First-principles data

At the Boltzmann equation in the hybrid HSE06, with Sr's mass set to 137.3 level, tetragonal SrCu2O2 (I41/amd, no. 141) (temperature: 300, mass of: Sr, mass: 137.3) shows a relative coherence contribution to the lattice thermal conductivity at 300 K (BTE, HSE06, mass of one element modified) of 16.70 %, a HSE06-BTE ratio of four-phonon to total scattering for heat-conducting modes at T = 300 K, with the mass of one atomic species altered of 19.9 %, a 50% heat accumulation mean free path Λ50 at 300 K from the Boltzmann transport equation (HSE06, mass substitution on one element) of 10.0 nm, a κL along a at 300 K (HSE06 BTE, one element's mass changed) of 1.90 W/(m K), a lattice thermal conductivity along the b axis at 300 K from the Boltzmann transport equation in HSE06 with the atomic mass of one element changed of 1.90 W/(m K) and a lattice thermal conductivity along the c axis at 300 K (BTE, HSE06) with the atomic mass of one element altered of 1.94 W/(m K).
According to Boltzmann equation in r2SCAN, orthorhombic Y2Te3 (Fddd, no. 70) has an off-diagonal fraction κOD/κL at 300 K (BTE, r2SCAN) of 6.47 %, a lattice thermal conductivity anisotropy κ_max/κ_min at 300 K (r2SCAN) of 1.1, a smallest principal value of the lattice thermal conductivity tensor at 300 K calculated with the r²SCAN functional of 2.54 W/(m K), a mean fractional phonon linewidth ⟨Γ/ω⟩ at T = 300 K from r²SCAN of 1.1 % and a BTE-calculated mean phonon thermal conductivity κph at 300 K using the r²SCAN functional of 2.64 W/(m K).
According to r2SCAN, a (100)-oriented cubic Ru2MnAl surface (Fm-3m, no. 225) has a γ_surf of 2.75 J/m^2.
At the HSE06 level, rhombohedral CdInAsS (R3m, no. 160) shows a calculated E_gap of 0.86 eV.
At the r2SCAN level, Y2Ge2O7 (P-1) (remark: with a line 87% as strong at 347 cm⁻¹) shows a position of the strongest Raman peak between 120 and 400 cm⁻¹ of 394 1/cm.
At the r2SCAN+rVV10 level, monoclinic Ba3Zn2Sb4 (C2/m, no. 12) shows a crystal density of 5.75 g/cm^3, a decomposition energy ΔEd (compound minus competing phases) of 10 meV per atom, a cohesion energy of 3.28 eV/atom and a DOS(EF) of 0.10 per eV per atom.
According to r2SCAN, Pt2CuAl (P4/mmm) has an enthalpy of formation of -0.75 eV/atom.
At the r2SCAN level, monoclinic InZr2S4 (P2/m, no. 10) shows a G of 19 GPa and a Young's modulus of elasticity of 47 GPa.
At the r2SCAN+U level, monoclinic IrV3O9 (C2/c, no. 15) shows a calculated minimum direct band gap of 0.86 eV and a calculated Eg (with SOC) of 0.72 eV.
According to the bands' velocities (r2SCAN, with PBEsol's spin-orbit correction), orthorhombic TaW (Cmmm, no. 65) has an unscreened plasma frequency (r2SCAN, spin-orbit corrected where applicable) of 7.48 eV.
According to r2SCAN, cubic Li2AuZn (F-43m, no. 216) has a bulk modulus B0 of 65 GPa.
At the r2SCAN+rVV10 level, orthorhombic La4HgTe3 (Cmmm, no. 65) shows a cell volume per atom of 33.7 Å³ per atom.
According to r2SCAN with the gap of HSE06, with independent particles, orthorhombic Y3CoO6 (Cmc21, no. 36) has an imaginary part of the film's refractive index at 193 nm of 0.48 and a thin-film refractive index (n) at λ = 193 nm of 2.10.
According to r2SCAN, trigonal TaNb3Ga2C2 (P3m1, no. 156) has a net magnetization of 0.00 Bohr magnetons per atom.
According to HSE06, orthorhombic K2Zn5As4 (Cmcm, no. 63) has a calculated minimum direct band gap of 1.41 eV.
At the r2SCAN+rVV10 level, monoclinic Cs2Th3Te6 (C2/m, no. 12) shows a cell volume per atom of 43.1 Å³ per atom.
According to r2SCAN, orthorhombic SmPtGa (Pnma, no. 62) has an enthalpy of formation of -1.17 eV/atom.
According to HSE06, with r2SCAN's spin-orbit correction, orthorhombic MgGaON (Pca21, no. 29) has a calculated band gap energy Eg of the photodiode material of 3.43 eV.
At the r2SCAN level, triclinic Hf3SnO8 (P1, no. 1) shows a crystal density of 9.29 g/cm^3, a decomposition energy ΔEd (compound minus competing phases) of 34 meV per atom and a cohesion energy of 7.04 eV/atom.
According to r2SCAN+rVV10, tetragonal BaPd2In2 (P4/nmm, no. 129) has an enthalpy of formation of -0.67 eV/atom.
At the r2SCAN+U level, monoclinic MgNiP4O12 (C2/c, no. 15) shows a bulk modulus B0 of 71 GPa.
At the linear response in r2SCAN level, rhombohedral Hf3ZrN4 (R-3m, no. 166) shows an EPC constant λ calculated with r2SCAN of 0.89.
According to DD-r2SCANH with spin-orbit coupling, rosiaite (PbSb2O6) has a difference between the lowest direct and fundamental band gaps (E_dir − Eg) in DD-r2SCANH of 0.40 eV.
According to HSE06, with r2SCAN's spin-orbit correction, orthorhombic Ir2S3 (Pbcn, no. 60) has a calculated band gap energy Eg of the photodiode material of 1.74 eV.
At the at 0 K, r2SCAN+rVV10 level, cubic Cd4TeS3 (P-43m, no. 215) shows a largest linear electro-optic coefficient at constant strain of 3.42 pm/V, a clamped n³r along the optimal direction of 51.7 pm/V and a max. n³r^S/ε (ε parallel to the field) of 5.37 pm/V.
According to r2SCAN, Fe3Co5 (P4/mmm) has a largest local moment of 3.06 μ_B, a net magnetization of 2.34 T, a modulus of the electron spin polarization P(EF) of 67 % and an energy advantage of parallel spin alignment over the best alternative arrangement of 144 meV per magnetic atom.
At the PBEsol level, monoclinic Sc6As5Te (C2/m, no. 12) shows a crystal density of 5.20 g/cm^3, a decomposition energy ΔEd (compound minus competing phases) of 17 meV per atom and a DOS(EF) of 0.21 per eV per atom.
According to the Bethe-Salpeter equation (on r2SCAN's bands), InGa3O6 (P-1) has a BSE binding energy of the lowest singlet exciton of 0.240 eV, a ΔEST of 16.5 meV, a lowest bright exciton oscillator strength for optimally polarised light of 0.8 per nm³, a total oscillator strength of the lowest bright exciton of 0.26 per nm³, an energy difference ΔE between the first non-dark singlet state and the lowest singlet state of 0.000 meV and an energy of the first bright exciton relative to the lowest singlet exciton of 0.000 meV.
According to r2SCAN, a (11-23)-oriented rhombohedral Hf3O surface (R-3c, no. 167) has a work function of 3.88 eV.
According to Meep, on r2SCAN, monoclinic Hf4ZrN6 (C2/m, no. 12) has a contrast of the reticle's dense line/space pattern of 99.8 % and a mask's best-focus shift between two pitches of 12.9 nm.
At the r2SCANh level, Bi4Ge3O12 (I-43d) shows an ε∞ of 3.99, a lowest optical phonon frequency at Γ of 52 1/cm and a highest zone-centre phonon wavenumber with the longitudinal-optical (LO) correction of 833 1/cm. Experimentally, it has an electronic permittivity of 4.335 (cubic eulytite, single crystal, 300 K, IR reflectivity).
According to QSGW with the vertex, rhombohedral RbKSn2O3 (R-3m, no. 166) has an Eg (QSGW with vertex corrections) of 3.03 eV and a smallest direct gap in vertex-corrected quasiparticle self-consistent GW of 3.03 eV.